Simulation summary

| crystal | space group | case | functional | remark | result | measured |
|---|---|---|---|---|---|---|
| rhombohedral H$_2$HfTe | #160 | - | PET-OMAD-S (machine-learned potential) | - | energy of formation -0.58 eV/atom | - |
| orthorhombic NiPtRu$_2$ | #47 | - | vdW-DF-C09 | - | density of states within about 0.2 eV of the Fermi level 1.460 states/eV per atom; mean Fermi velocity 2.956 10⁵ m/s | - |
| rhombohedral AuF$_6$Fe | #148 | - | PBEsol | - | elastic constant C44 20.95 GPa; largest spin moment on one atom 3.463 μB; Poisson's ratio (Hill average) 0.145; longitudinal speed of sound in a polycrystal 2.616 km/s; transverse speed of sound in a polycrystal 1.686 km/s; elastic Debye temperature 224.8 K | - |
| Sn2InN | R3m | - | MACE-MPA-0 (machine-learned potential) | - | volume 22.3 Å³/atom | - |
| L12 NbRu$_3$ | #221 | uniaxial strain ∥ [001]: +2%, transverse dimensions constant | PET-OMAD-S (machine-learned potential) | - | lowest optical phonon at the zone centre (negative if imaginary) 138.1 cm⁻¹ | - |
| wurtzite InN | P63mc | - | PBEsol+D3 | - | volume 15.6 Å³/atom | volume 15.39 Å³/atom (diffraction) |
| rhombohedral Al$_2$In$_3$P$_3$Sb$_2$ | #160 | - | PBEsol | - | energy of formation -0.16 eV/atom | - |
| rhombohedral Al$_2$N$_5$Sc$_2$Y | #160 | - | SevenNet-0+D3(BJ) (machine-learned potential) | - | shear modulus (Hill average) 93.64 GPa; Young's modulus (Hill average) 248.7 GPa; elastic constant C11 349.8 GPa; elastic constant C12 203.1 GPa; elastic constant C13 152.9 GPa; elastic constant C33 457.1 GPa | - |
| rhombohedral GaInO$_4$Zn | #160 | ε$_{biax}$ = -1% in the (10$\bar{1}$0) plane | HSE06 | - | computed band gap 2.99 eV | unstrained GaInO4Zn (phase not stated): band gap 3.4 eV |
| monoclinic ordered Zr$_{0.5}$Ti$_{0.5}$Te$_2$ | #10 | strained +3.6% in shear between [010] and [100] | r²SCAN+D3(BJ) | - | mean distance to the nearest neighbour 2.801 Å; shortest distance from Ti to its first shell of neighbours 2.780 Å; longest distance from Ti to its first shell of neighbours 2.798 Å | - |
| Cu2Hg2Sc2TeS5 | P1 | - | HSE06 | - | lowest optical phonon at the zone centre (negative if imaginary) 30.06 cm⁻¹ | - |
| B19 MoRh | - | - | PBEsol+SOC | - | density of states within about 0.2 eV of the Fermi level 0.773 states/eV per atom; mean Fermi velocity 5.138 10⁵ m/s | - |
| Cu2ZnGeTe4 | I-4 | +0.5% biaxial strain in the (110) plane | BEEF-vdW | - | energy relative to the unstrained cell 0.338 meV/atom; mean in-plane stress, positive in tension 0.406 GPa | - |
| trigonal Ca$_2$HN | #164 | - | LDA | - | energy of formation -0.97 eV/atom | - |
| hexagonal CHf$_2$Pb | #194 | ε$_{biax}$ = -1.5% in the (0001) plane | PBEsol | without LO-TO splitting | top optical phonon 613 cm-1 | - |
| orthorhombic AgNb$_5$ | #65 | +1.5% axial strain in the [100] direction | r2SCAN | - | longest distance from Nb to its first shell of neighbours 3.355 Å; mean transverse strain -0.473 % | - |
| rock-salt HfC | Fm-3m | +3% biaxial strain in the (111) plane, other dimensions held | SG4 | - | lowest optical phonon at the zone centre (negative if imaginary) 388.6 cm⁻¹ | - |
| RuSi2 | Fm-3m | - | PBEsol | - | computed band gap 0.00 eV | - |
| cubic AgCs$_2$F$_6$Rh | #225 | - | mBJ | - | hole mass (harmonic mean over directions) 1.984 m_e | - |
| rhombohedral Al$_3$PdZr$_2$ | #166 | - | PET-OMat-S (machine-learned potential) | - | lowest optical phonon at the zone centre (negative if imaginary) 115.5 cm⁻¹ | - |
| tetragonal BiCa$_2$Rb$_2$Sb | #99 | -1.5% axial strain in the [100] direction | LDA | - | volume 38.2 Å³/atom | - |
| c-BN | - | +2.4% axial strain in the [001] direction | HSE06 | - | computed smallest direct gap 10.39 eV; energy relative to the unstrained cell 8.047 meV/atom; uniaxial stress, positive in tension 18.58 GPa | BN (hexagonal (h-BN), P63/mmc): smallest direct gap 6.45 eV (film, doped, 300 K, photocurrent excitation spectroscopy) |
| cubic Cd$_4$Mo | #229 | in the MoIn$_4$ lattice | WC | without LO-TO splitting | top optical phonon 241 cm-1 | - |
| tetragonal ordered GaAs$_{0.5}$Sb$_{0.5}$ | #115 | ε$_{biax}$ = +0.75% in the (001) plane | HSE06 | - | computed band gap 0.77 eV | unstrained GaAs0.5Sb0.5 (alloy, F-43m): band gap 0.81 eV |
| RbTaSBr₄ | #5 | - | rVV10 | without LO-TO splitting | top optical phonon 464 cm-1 | - |
| orthorhombic ordered Hf$_{0.5}$Zr$_{0.5}$O$_2$ | #59 | (2,2) superlattice | r2SCAN | - | volume 11.2 Å³/atom | - |
| La2BCl | R-3m | - | PBEsol | without LO-TO splitting | top optical phonon 385 cm-1 | - |
| A-type O$_3$Y$_2$ | - | strained +1.8% in shear between [0001] and [11$\bar{2}$0] | r²SCAN+D3(BJ) | - | static permittivity 18.1 | unstrained O3Y2 (cubic, Ia-3): static permittivity 15 |
| In3AlAs4 | P3m1 | - | HSE06 | - | energy of formation -0.40 eV/atom | - |
| tetragonal NbRuTaV | #99 | in the TaVMoRu lattice | HSE06 | - | computed band gap 0.00 eV | - |
| orthorhombic Pb$_4$Se$_5$Sr | #71 | - | r2SCAN | - | energy of formation -1.02 eV/atom | - |
| tetragonal La$_2$Mg$_2$Pd | #139 | ε$_{biax}$ = -1.5% in the (001) plane | HSEsol | - | volume 26.4 Å³/atom | - |